{"formula": "NiO", "sg": "No. 166", "xc": "DFT (LDA)", "calculated widest gap near the Fermi level [eV]": 0.592, "calculated gap between filled and empty levels [eV]": 0.592, "measured": "band gap 4.0 eV (powder, O K-edge x-ray emission and absorption)"}
{"formula": "MoPd3", "sg": "R-3m", "xc": "DFT-PBEsol", "density of states within about 0.2 eV of the Fermi level [states/eV per atom]": 1.004, "mean Fermi velocity [10⁵ m/s]": 4.009}
{"formula": "GaPd4La", "sg": "No. 65", "xc": "DFT-PBEsol", "density of states within about 0.4 eV of the Fermi level [states/eV per atom]": 0.351, "shear modulus (Hill average) [GPa]": 49.44, "Young's modulus (Hill average) [GPa]": 132.8, "Poisson's ratio (Hill average)": 0.343}
{"formula": "In2GeSTe2", "sg": "I4mm", "case": "(100) surface, 8.4 Å film", "xc": "MS0", "remark": "doubtful: the gap is so narrow that the bands may be crossed or inverted", "calculated smallest direct gap [eV]": 0.563}
{"formula": "GaFe2Ti3(101)", "sg": "No. 123", "case": "8.3 Å slab", "xc": "DFT (r2SCAN)", "density of states within about 0.2 eV of the Fermi level [states/eV per atom]": 0.598}
{"formula": "SrPdZnGa", "sg": "R3m", "case": "La substituting for Sr, 1 in 8", "xc": "DFT-PBEsol", "substitution energy [eV]": -0.23}
{"formula": "Zn2Ir3", "sg": "No. 166", "case": "Hg on the Zn site, on 1 of 14 sublattice sites", "xc": "DFT (r2SCAN)", "lattice constant a [Å]": 2.751, "lattice constant c [Å]": 32.23, "mean distance from the doped site to its 12 nearest neighbours [Å]": 2.765, "change in volume per atom [%]": 1.292}
{"formula": "BaSn2O3", "sg": "Imma", "case": "(001) surface, 15.4 Å film", "xc": "hybrid DFT (HSE06)", "calculated smallest direct gap [eV]": 1.749}
{"formula": "VMnHf6N2", "sg": "No. 38", "xc": "DFT (LDA)", "density of states within about 0.4 eV of the Fermi level [states/eV per atom]": 1.074, "spin polarisation near the Fermi level [%]": -10.23, "largest spin moment on one atom [μB]": 2.120}
{"formula": "Pt4As7N", "sg": "No. 146", "xc": "PET-OMAD-S (machine-learned potential)", "shear modulus (Hill average) [GPa]": 70.45, "Young's modulus (Hill average) [GPa]": 181.5, "highest zone-centre vibration of the computed cell [cm⁻¹]": 495.4, "energy of mixing from PtN2 and PtAs2 in the Pa-3 structure [meV/atom]": 152.2, "Poisson's ratio (Hill average)": 0.288, "longitudinal speed of sound in a polycrystal [km/s]": 4.685}
{"formula": "AlCr2ScS6", "sg": "No. 146", "case": "neutral Al on the Cr site (site 2 of 2), 30-atom simulation cell", "xc": "DFT (r2SCAN)", "net spin moment of the cell [μB]": 15, "largest spin moment on one atom [μB]": 2.905}
{"formula": "NiPd4(101)", "sg": "No. 139", "case": "8.1 Å slab", "xc": "DFT (r2SCAN)", "remark": "doubtful: two programs disagree under PBEsol", "density of states within about 0.2 eV of the Fermi level [states/eV per atom]": 0.988, "largest spin moment on one atom [μB]": 1.195}
{"formula": "K3PtH5", "sg": "P4/mbm", "case": "Au substituting for Pt, 1 in 4", "xc": "DFT-PBEsol", "substitution energy [eV]": 2.20}
{"formula": "RhSbO4", "sg": "P21/c", "case": "Ti substituting for Sb, 25% Ti", "xc": "DFT (r2SCAN)", "remark": "doubtful", "net spin moment of the cell [μB]": 1}
{"formula": "Pd14VMg", "sg": "No. 123", "case": "neutral Pd monovacancy (site 5 of 5), 32-atom simulation cell", "xc": "DFT-PBEsol", "mean outward shift of the defect site's first shell of neighbours [Å]": -0.044, "largest shift of a host atom [Å]": 0.119}
{"formula": "AcZnPO", "sg": "P4/nmm", "case": "(100) surface, 10.2 Å film", "xc": "DFT-PBEsol", "electron affinity [eV]": 2.91}
{"formula": "Hf4CoAg", "sg": "P4/mmm", "case": "(110) surface, 4.5 Å film", "xc": "SevenNet-l3i5 (machine-learned potential)", "surface energy [J/m²]": 1.35}
{"formula": "Zn2IrTi", "sg": "No. 216", "case": "Ta on the Ti site, on 1 of 8 sublattice sites", "xc": "optB88-vdW", "density of states within about 0.4 eV of the Fermi level [states/eV per atom]": 0.630}
{"formula": "InGa3N4", "sg": "P3m1", "case": "Sn substituting for Ga (site 3 of 6), 1 in 18", "xc": "PET-OMAD-S (machine-learned potential)", "substitution energy [eV]": 1.40}
{"formula": "ReTl2Cl2Br4(110)", "sg": "No. 12", "case": "11.5 Å slab", "xc": "r²SCAN+rVV10", "remark": "not the ground state", "ionization energy [eV]": 6.05}
{"formula": "Pb4MgSe5(010)", "sg": "No. 12", "case": "8.4 Å slab", "xc": "optPBE-vdW", "calculated smallest direct gap [eV]": 1.541}
{"formula": "SrGeF6", "sg": "No. 148", "xc": "DD-PBE0", "calculated widest gap near the Fermi level [eV]": 12.81, "calculated gap between filled and empty levels [eV]": 12.81}
{"formula": "MoTi(100)", "sg": "No. 59", "case": "6.6 Å slab", "xc": "DFT (r2SCAN)", "mean distance to the nearest neighbour [Å]": 2.617, "distance between the film's outermost nuclei [Å]": 4.693, "shortest distance between two atoms [Å]": 2.530}
{"formula": "TiIn2O3(100)", "sg": "No. 62", "case": "17.9 Å slab", "xc": "vdW-DF-cx", "ionization energy [eV]": 4.30}
{"formula": "Sn2Ni3Sb2", "sg": "No. 8", "xc": "DFT-PBEsol", "density of states within about 0.2 eV of the Fermi level [states/eV per atom]": 0.417, "shear modulus (Hill average) [GPa]": 50.49, "Young's modulus (Hill average) [GPa]": 131.8, "Poisson's ratio (Hill average)": 0.305, "longitudinal speed of sound in a polycrystal [km/s]": 4.530, "transverse speed of sound in a polycrystal [km/s]": 2.400}
{"formula": "CaIrGa4", "sg": "Pmma", "case": "(001) surface, 6.9 Å film", "xc": "PET-MAD-S 1.6 (machine-learned potential)", "surface energy [J/m²]": 0.94}
{"formula": "hexagonal Gd2O3", "case": "Na on the Gd site, dopant: Na, 16.7%", "xc": "DFT (r2SCAN)", "net spin moment of the cell [μB]": 33, "largest spin moment on one atom [μB]": 6.880}
{"formula": "Mn3Sb2", "sg": "R-3m", "case": "(10-11) surface, 4.5 Å film", "xc": "PBEsol+DMFT", "largest lasting moment of a d shell in the paramagnet [μB]": 3.093, "largest instantaneous moment of a d shell [μB]": 3.363}
{"formula": "Mo3CoNi2Si3", "sg": "Imm2", "case": "(100) surface, 3.7 Å film", "xc": "HSE12", "work function [eV]": 4.50}
{"formula": "Rh2LaSi2(100)", "sg": "No. 139", "case": "6.1 Å slab", "xc": "DFT (r2SCAN)", "work function [eV]": 3.93}
{"formula": "AlInO3", "sg": "No. 161", "xc": "DFT-PBEsol", "volume [Å³ per atom]": 10.2}
{"formula": "GaScMg(10-10)", "sg": "No. 194", "case": "12.3 Å slab", "xc": "DFT-PBEsol", "remark": "doubtful", "density of states within about 0.2 eV of the Fermi level [states/eV per atom]": 0.826}